DFT results

According to PBEsol, HfZr2SiO8 (C222) has a formation enthalpy of -3.27 eV per atom.

According to PBE+U, Co5 Eu2 Fe12 (R-3m) has a maximum local spin moment of 6.730 Bohr magnetons.

According to r²SCAN, β-Sn3N4 has a single-crystal elastic constant C33 of 274.4 GPa, a single-crystal elastic constant C44 of 35.83 GPa, a Poisson's ratio (Hill) of 0.362, an empirically estimated Vickers hardness of 5.796 GPa, a longitudinal wave speed cL in a polycrystal of 5.490 km/s and a transverse acoustic velocity vT in polycrystalline form of 2.556 km/s. In the lab, Sn3N4 (Fd-3m) shows a nanoindentation hardness of 13 GPa (polycrystal, load 0.003 N, nanoindentation).

According to vdW-DF, anatase TiO2 (I41/amd) has an effective mass of electrons of 0.62 mₑ. In experiments on TiO2 (I41/amd), the electron mass is 1 m_e (anatase, approximate).

At the PBE level, NaCl-type ScAs shows a cell volume per atom of 20.7 Å^3/atom. In the lab, ScAs (Fm-3m) shows a volume of 20.39 Å³/atom (diffraction).

According to PBEsol, LuGa2AlS6 (R3) (+3% biaxial strain in the (0001) plane) has a cell volume per atom of 19.8 Å^3/atom.

According to PBE, Au1 Mg1 Pb1 Y1 (F-43m) ((001) plane strained biaxially by +2%) (remark: without LO-TO splitting) has a highest-frequency Γ mode without LO–TO splitting of 174 cm-1.

At the HSE06@PBE level, SnSi2O6 (C222) (on the lattice of GeSi2O6) shows a calculated minimum direct band gap of 5.308 eV.

According to PBE, Hf1 O6 Sc2 Sr1 (R32) (at 12 GPa) has a calculated minimum direct band gap of 3.071 eV.

According to PBE, Li3 O6 Sb1 V2 (C2/m) has a maximum local spin moment of 1.599 Bohr magnetons.

At the r2SCAN+rVV10 level, Ge1 O6 Sc2 Zn1 (I4/m) shows a harmonic mean of the directional hole effective masses of 0.968 mₑ.

At the PBEsol level, O2 Pb1 Se1 Zr1 (P4/mmm) (at 10 GPa) (remark: without LO-TO splitting) shows a highest-frequency Γ mode without LO–TO splitting of 503 cm-1.

According to PBEsol, Ag1 Cu2 Ni1 (P4mm) has a mean Fermi speed of 4.872 10⁵ m/s.

At the PBEsol level, BaPbHf2O6 (P4/mmm) (remark: doubtful) shows a harmonic mean of the directional hole effective masses of 0.566 mₑ.

According to PBE, B4 Co1 Fe3 (C222) has a total magnetic moment per atom of 0.52 μB/atom.

At the PBE level, O5 Sn1 W1 (Pmn21) (ε = -3.6% along [001], all other strain components zero) shows a harmonic mean of the directional hole effective masses of 3.058 mₑ.

At the optB88-vdW level, IrNi2Cu (I4/mmm) shows a total magnetic moment per atom of 0.21 μB/atom.

According to PBE, face-centered cubic Pt has a bulk modulus B of 251 GPa. In the lab, it shows a bulk modulus of 278 GPa.

According to CHGNet 0.3.0 (machine-learned potential), Ag1 Cu3 O2 (Cmce) (+1% strain applied along the [100] axis) has a cell volume per atom of 14.4 Å^3/atom.

At the vdW-DF level, AgBS2 (R3m) shows a cell volume per atom of 18.0 Å^3/atom.

At the r²SCAN level, O5 Rb1 V2 (Pmmn) shows a formation enthalpy of -2.61 eV per atom.

At the LDA level, Al1 Au1 Ga1 (F-43m) (remark: without LO-TO splitting) shows a highest-frequency Γ mode without LO–TO splitting of 239 cm-1.

According to PBEsol, Hf1 Re1 V1 (Imma) (+1% strain applied along the [100] axis) has a cell length a of 5.211 angstrom, a lattice parameter b of 5.178 angstrom, a c lattice constant of 7.266 angstrom, a density of 14.08 g/cm3, an average distance from each atom to its closest neighbor of 2.726 angstrom and a minimum distance from V to its nearest neighbors of 2.583 angstrom.

According to PBE, Cd4 S6 Si1 (Cc) ([010]–[100] shear strain: +3.6%) has a harmonic mean of the directional hole effective masses of 0.923 mₑ.